- MoSeTe (space group P-3m1), biaxially strained by -3.6% in the (0001) plane: HSE06@PBE calculated smallest direct gap 1.539 eV
- RuAl2 (space group I4/mmm), under uniaxial strain of +1% in the [100] direction: SCAN lowest optical phonon at the zone centre (negative if imaginary) 254.4 cm⁻¹
- Mg10GaBi (space group C2): SCAN (remark: doubtful: it includes the strain energy of another functional's geometry) energy of formation -0.06 eV per atom
- Mg2ZnCl6 (space group C2/m), biaxially strained by -2% in the (001) plane: MACE-MPA-0+D3(BJ) (machine-learned potential) energy relative to the unstrained cell 5.441 meV/atom, mean in-plane stress, positive in tension -2.074 GPa
- TaNb2N3 (space group P-3m1), at 2.5 GPa: DFT (r2SCAN) change in volume -0.747 %
- GeSi11 (space group C2): GW (G₀W₀@PBE) calculated smallest direct gap 1.167 eV
- Cs2PtBr6 (space group Fm-3m), on the lattice of Cs2PtCl6: DFT (r2SCAN) (remark: without LO-TO splitting) top optical phonon 233 cm⁻¹
- antifluorite Li2O, biaxially strained by +3.6% in the (001) plane: SevenNet-l3i5 (machine-learned potential) volume 8.9 Å³ per atom [measured: unstrained Li2O (Fm-3m): volume = 8.23 Å³/atom (diffraction)]
- SnGe2Si5 (space group P3m1), biaxially strained by +0.8% in the (0001) plane: rev-vdW-DF2 volume 23.1 Å³ per atom
- ZrPtS4 (space group P2/m), under uniaxial strain of +1% in the [010] direction: PBE+D3(BJ) (remark: doubtful: the result may have an error that comes from the set-up or the analysis) mean electron mass 0.42 electron masses
- ZrPtSe4, freestanding sheet: BLYP ionization potential 4.96 eV
- tetragonal Ta5Si3, biaxially strained by +2.4% in the (001) plane: DFT-PBEsol strain normal to the (001) plane -1.738 %